DFT results

r2SCAN gives Au6ZnGa [Cmmm, no. 65] (shear strain of +1.5% between the [010] and [100] directions) a density of states within about 0.2 eV of the Fermi level of 0.275 states/eV per atom, an energy relative to the unstrained cell of 0.402 meV/atom and a shear stress of 0.502 GPa.
As measured, Fe2NiSi (inverse Heusler, Hg2CuTi type, F-43m) has a saturation moment per atom of 1.025 μB (SQUID magnetometry). PBEsol predicts that Fe2NiSi [P4/mmm] has a magnetic moment of 1.03 μB/atom.
N12-SX predicts that C12H12Br2Cl2CuN2 [P-1, no. 2] has a largest spin moment on one atom of 0.599 μB.
HISS predicts that Ti2CoAl5 [C2/m] (remark: without LO-TO splitting) has a highest zone-center phonon of 432 cm-1.
HSE06 predicts that PdCu [Pmmn, no. 59] has a density of states within about 0.2 eV of the Fermi level of 0.241 states/eV per atom, a mean Fermi velocity of 8.698 10⁵ m/s, a shear modulus (Hill average) of 46.98 GPa, a Young's modulus (Hill average) of 127.5 GPa, a Poisson's ratio (Hill average) of 0.357 and a longitudinal speed of sound in a polycrystal of 4.518 km/s.
MACE-MPA-0 (machine-learned potential) gives ordered Mg2PBr0.5Cl0.5 [I-4, no. 82] an elastic constant C44 of 11.94 GPa and a Poisson's ratio (Hill average) of 0.390.
PBEsol predicts that SnSc2Se2Te2 [C2, no. 5] (C2-type ordering) has a hole mass (harmonic mean over directions) of 0.300 m_e and an energy relative to the Imm2 order of -8.356 meV/atom.
r2SCAN predicts that Pb2Cd2SnSe5 [C2/m, no. 12] has a hole mass (harmonic mean over directions) of 0.241 m_e.
PET-OMat-S (machine-learned potential) gives TaWNb2Si4Sb4 [I4mm, no. 107] a formation energy of -0.26 eV/atom.
HSE06+D3(BJ) gives HfZr3STe7 [P3m1] (at 3 GPa) a density of states within about 0.4 eV of the Fermi level of 0.200 states/eV per atom.
r²SCAN+D3(BJ) gives ZrMo3S5Te3 [P3m1] a formation energy of -0.82 eV/atom.
r2SCAN gives AlAg [Pmma] (remark: doubtful) a mean Fermi velocity of 9.417 10⁵ m/s.